DFT results

When IrPt5 in No. 12 (pressure: 16 GPa) is calculated with r²SCAN, the electronic density of states near the Fermi level (within about 0.2 eV) is 1.389 states/eV per atom.

We ran LDA on IrMoO5 in No. 38 (pressure: 4 GPa) and found that its theoretical E_gap is 0.00 eV.

We ran r²SCAN on La6Co2Pd in No. 162 (P-31m configuration, 33% heteroatomic pairs) and found that its ρ is 5.981 g/cm³, its average distance from each atom to its closest neighbor is 2.779 angstrom, its unit cell dimension a is 7.104 angstrom and its unit-cell edge length c is 13.44 angstrom.

We ran PBEsol on HfTi2PdNi3Sb4 in No. 6 and found that its Debye temperature ΘD from the average sound velocity is 288.8 K.

When MgCd3Se3Te in No. 38 (at the lattice parameters of MgZn3Se3Te) is calculated with r²SCAN (remark: doubtful: a control may not isolate what it is meant to, or may not be quite as described), the hole eff. mass (directional harmonic avg.) is 0.332 m_e.

When Pd2CuSn in No. 123 is calculated with HSEsol, the bulk modulus B0 is 167 GPa.

We ran r²SCAN on CoNiSi2 in No. 11 and found that its cell volume per atom is 11.1 Å³ per atom.

We ran HLE16 on InAl2As3 in No. 8 (ordered Cm structure) and found that its electron effective mass m* is 0.10 m_e.

When Ti3NbAl8 in No. 8 (+1% uniaxial deformation along [010]) is calculated with r²SCAN, the d_max from Ti to its first coordination shell is 3.020 angstrom and the average transverse strain is -0.254 %.

When TiMoCo6 in No. 225 is calculated with r²SCAN, the electronic density of states near the Fermi level (within about 0.2 eV) is 0.753 states/eV per atom, the modulus of rigidity (Hill average) is 153.2 GPa, the Young's modulus E in the Hill approximation is 385.0 GPa, the elastic tensor component C11 is 410.9 GPa, the elastic tensor component C12 is 190.2 GPa and the elastic tensor component C44 is 190.8 GPa.

We ran HSE06 on Sc4Ag2CuAl in R-3m and found that its theoretical E_gap is 0.00 eV.

When C14H14Cl2N2OZn in P-1 (at 2 GPa) is calculated with r²SCAN+D3(BJ), the unit cell dimension a is 7.087 angstrom, the b lattice parameter is 8.796 angstrom, the unit-cell edge length c is 10.37 angstrom, the ρ is 1.890 g/cm³, the average distance from each atom to its closest neighbor is 1.230 angstrom and the smallest first-neighbour distance of oxygen is 1.326 angstrom. Experiment gives C14H14Cl2N2OZn (P-1) a = 7.981, b = 16.462, c = 19.508 Å (single crystal, 293 K, single-crystal X-ray diffraction, on the paper's own axes).

When Li2CuSbS4 in No. 7 ((001) biaxial strain, ε∥ = +2%, ε⊥ = 0) is calculated with Hartree-Fock, the theoretical smallest direct gap is 8.930 eV.

When MgMoIr2 in P4/mmm is calculated with GW (G0W0@PBEsol), the theoretical E_gap is 0.00 eV.

We ran SevenNet-0 (machine-learned potential) on TaMo7 in No. 123 (-1.6% uniaxial deformation along [110]) and found that its cell volume per atom is 16.1 Å³ per atom.

When TiWAlC in No. 187 (-0.5% uniaxial deformation along [1-100]) is calculated with r²SCAN, the unit cell dimension a is 2.999 angstrom, the unit-cell edge length c is 13.66 angstrom, the ρ is 8.425 g/cm³, the average distance from each atom to its closest neighbor is 2.276 angstrom, the smallest first-neighbour distance of tungsten is 2.123 angstrom and the d_max from W to its first coordination shell is 2.126 angstrom.

When HfV2SiC4 in No. 156 is calculated with LDA, the electronic density of states near the Fermi level (within about 0.2 eV) is 0.677 states/eV per atom.

When MoPt2 in No. 71 ((010) in-plane biaxial strain of +1%) is calculated with HSE06, the theoretical E_gap is 0.00 eV.

When BAl2P2As in P3m1 is calculated with SevenNet-0 (machine-learned potential), the modulus of rigidity (Hill average) is 35.93 GPa, the Young's modulus E in the Hill approximation is 94.74 GPa, the elastic tensor component C11 is 132.2 GPa, the elastic tensor component C12 is 63.96 GPa, the elastic tensor component C13 is 57.32 GPa and the elastic tensor component C33 is 162.5 GPa.

When HfMoS3Te in No. 156 is calculated with HSE06, the theoretical E_gap is 0.00 eV.

When SnCl3F3Si in No. 12 is calculated with rVV10, the electron effective mass m* is 0.87 m_e.

We ran PET-OMAD-S (machine-learned potential) on Ta2WSiC4 in No. 156 and found that its lowest zone-center optical phonon frequency (negative if imaginary) is 56.34 cm-1.

When SrRuO3 in I4/mcm (+2.4% biaxial strain in the (100) plane, other dimensions held) is calculated with PBEsol, the electronic density of states near the Fermi level (within about 0.2 eV) is 0.491 states/eV per atom, the DOS spin polarization near EF is -24.36 %, the maximum site-projected spin moment is 1.254 μ_B, the strain energy per atom is 16.07 meV/atom and the mean in-plane stress σ∥ (positive = tensile) is 8.916 GPa. Experimentally, SrRuO3 (Pnma) has an ordered moment of 1.4 μB (for Ru, at a low temperature, by neutron diffraction, on a powder).

When C10H2CuF12O4 in No. 2 (pressure: 4 GPa) is calculated with optPBE-vdW, the maximum site-projected spin moment is 0.567 μ_B.

We ran r²SCAN on MnCdAl2 in No. 139 and found that its cell volume per atom is 16.3 Å³ per atom.

When La2CuN3 in No. 71 ((100) biaxial strain, ε∥ = +2.4%, ε⊥ = 0) is calculated with PBEsol, the total magnetic moment per atom is 0.05 μB per atom.

When Cd5Hg2STe6 in No. 8 ((001) in-plane biaxial strain of +1.2%) is calculated with PBEsol, the cell volume per atom is 32.8 Å³ per atom.

We ran MACE-MPA-0 (machine-learned potential) on ZnSiPSb in Cc and found that its ΔHf is -0.12 eV atom⁻¹.

When NbPt8 in No. 139 is calculated with rev-vdW-DF2 (remark: doubtful: it includes the strain energy of another functional's geometry), the ΔHf is -0.39 eV atom⁻¹.

We ran r²SCAN+rVV10 on TaSnSSe3 in No. 156 and found that its ΔHf is -0.69 eV atom⁻¹.

We ran LDA on silicon monotelluride in No. 36 (initial space group Cmc21) and found that its modulus of rigidity (Hill average) is 21.21 GPa, its Young's modulus E in the Hill approximation is 52.47 GPa and its ν_VRH is 0.237.

We ran r²SCAN on Cu3PSe4 in Pmn21 (-3% biaxial strain in the (001) plane, other dimensions held) (remark: doubtful) and found that its strain energy per atom is 21.45 meV/atom.